Calculated properties

Calculations on Yb2CoNi3Si4 (space group C222) with r²SCAN+SOC (remark: 4f moments left out) yield a magnetization M of 0.10 μB/atom. Calculations on CsZnAs (11-20) (space group P-6m2, no. 187) (10.6 Å thick film) with PBEsol yield a valence band maximum below the vacuum level of 3.42 eV. Calculations on a neutral In-on-As antisite in InAuAs2 (space group C2/m) (36-atom cell) with PBEsol yield an average outward movement of the atoms coordinating the defect site of 0.111 Å and a largest displacement magnitude among host-lattice atoms of 0.174 Å. Calculations on Ra2SrPo3 (10-10) (space group P-3m1, no. 164) (17.4 Å thick film) with HSE06 yield a computed smallest direct gap of 1.417 eV. Calculations on Mg2Y6C (space group C2/m, no. 12) with v2-sregTM yield a DOS within ~0.2 eV of E_F of 0.857 states/eV per atom. With PBEsol, we obtain for a S atom occupying a Se lattice site (site 1 of 2) in MnSe (space group R-3m, no. 166) (1 out of 12) (remark: not the ground state) an a-axis length of 3.699 Å, a c of 26.19 Å, an average bond length at the dopant site (6 nearest neighbors) of 2.501 Å and a change in average atomic volume of -1.896 %. With HISS, we obtain for LaPtGa3 (100) (space group I4mm, no. 107) (4.3 Å thick film) a computed bandgap energy of 0.00 eV. Calculations on the (100) surface of Ga2Al3O8 (space group C2/m) (9.0 Å film) with r2SCAN yield a surface energy per unit area of 1.19 J/m². With r²SCAN+D3(BJ), we obtain for neutral In on the Ga site in ordered In0.75Ga0.25P0.5Sb0.5 (space group R3m, no. 160) (32 atoms per supercell) a DOS within ~0.4 eV of E_F of 0.032 states/eV per atom. With HSE06, we obtain for ordered Hf1.5Zr0.5O (space group Imma, no. 74) a computed bandgap energy of 0.00 eV. Calculations on neutral Ag on the In site in AuAg6In2 (space group C2/m, no. 12) (36-atom supercell, referenced to the pure elements) with PBEsol yield an E_f of 0.32 eV. With PBEsol, we obtain for BaMgAu2Zn (space group I-4m2) a computed bandgap energy of 0.00 eV. Calculations on W2MoGe3Si3 (110) (space group I4mm, no. 107) (6.9 Å thick film) with PBEsol yield a work function Φ of 4.40 eV. Calculations on Rh2ZnIn2 (100) (space group P4/mbm, no. 127) (6.5 Å thick film) with r²SCAN+SOC (remark: doubtful: it includes the strain energy of another functional's geometry) yield a surface energy per unit area of 1.78 J/m². Calculations on a neutral vacancy on the Se sublattice in a sheet of HfSeHBr (36 atoms per supercell) with HSE06 yield a computed largest gap near E_F of 1.523 eV and a computed ε(lowest unoccupied) − ε(highest occupied) of 1.523 eV. With HSE06, we obtain for paramontroseite VO2 (100) (space group Pnma, no. 62) (18.5 Å thick film) a DOS within ~0.2 eV of E_F of 0.060 states/eV per atom, a spin polarization near the Fermi level of 100 % and a maximum atom-resolved spin moment of 0.932 μB. Measurements on Ni3Fe (Pm-3m) find a saturation moment per atom of 1.183 μB (magnetic induction). With r2SCAN, we obtain for Ni3Fe (space group P63/mmc, no. 194) a magnetization M of 1.31 μB/atom. With HSE06, we obtain for WCo2Ni (100) (space group I-4m2, no. 119) (7.1 Å thick film) (remark: doubtful) a work function Φ of 4.56 eV. With r2SCAN, we obtain for an Ag atom occupying an Al lattice site in 211 MAX phase Ti2AlC (1 out of 8) a ΔE_sub of 1.38 eV. Calculations on Sc2Cu2In (100) (space group P4/mbm, no. 127) (14.3 Å thick film) with r²SCAN+D3(BJ)+SOC yield a work function Φ of 3.42 eV. With BEEF-vdW, we obtain for Cu2CdGeSSe3 (space group Cm, no. 8) (remark: doubtful: it includes the strain energy of another functional's geometry) a ΔH_f of -0.35 eV per atom. Calculations on a Ru atom occupying a Ta lattice site in fergusonite YTaO4 (space group C2/c, no. 15) (1 out of 4) with r2SCAN yield a cell spin magnetic moment of 3 μB. With r2SCAN, we obtain for the (001) surface of Cu4MnTe4 (space group I-42m) (11.8 Å film) a work function Φ of 4.62 eV. With r²SCAN+D3(BJ), we obtain for BaPdO3 (010) (space group C2/m, no. 12) (11.3 Å thick film) an electron affinity χ of 3.80 eV. With r2SCAN, we obtain for SrCu2SiS4 (100) (space group I-42m, no. 121) (6.1 Å thick film) an electron affinity χ of 3.32 eV. Calculations on neutral Ni on the Ga site (site 2 of 2) in Ir4NiCuGa2 (space group P4/mmm, no. 123) (32 atoms per supercell) with MVS yield a DOS within ~0.4 eV of E_F of 0.657 states/eV per atom, a spin polarization near the Fermi level of -34.18 %, a cell spin magnetic moment of 10.2 μB and a maximum atom-resolved spin moment of 1.030 μB. With r²SCAN+rVV10+SOC, we obtain for the (010) surface of Ga4AlP4Sb (space group Cm) (5.9 Å film) (remark: doubtful: it includes the strain energy of another functional's geometry) a surface energy per unit area of 0.98 J/m². With PET-OMat-S (machine-learned potential), we obtain for CaIrFeGe2 (space group I-4m2, no. 119) a single-crystal elastic constant C44 of 52.89 GPa, a Poisson's ratio (Voigt–Reuss–Hill average) of 0.293, a polycrystalline longitudinal elastic wave velocity v_l of 4.591 km s⁻¹, an isotropic aggregate V_S of 2.484 km s⁻¹ and a Debye temperature from elastic wave velocities of 317.4 K. With WC, we obtain for Pb3S2Se (010) (space group P21/m, no. 11) (6.0 Å thick film) a valence band maximum below the vacuum level of 4.50 eV. With HSE06, we obtain for Ti3WAl2 (space group P4/mmm, no. 123) a DOS within ~0.4 eV of E_F of 0.432 states/eV per atom. With GW (G0W0@r²SCAN), we obtain for a Te atom occupying an Al lattice site in MgAl2O4 (space group I41/amd, no. 141) (1 out of 8) a computed largest gap near E_F of 2.592 eV and a computed ε(lowest unoccupied) − ε(highest occupied) of 2.592 eV. Calculations on NiGe4 (101) (space group P4/nbm, no. 125) (5.7 Å thick film) with vdW-DF-C09 (remark: doubtful: it includes the strain energy of another functional's geometry) yield a surface energy per unit area of 0.96 J/m².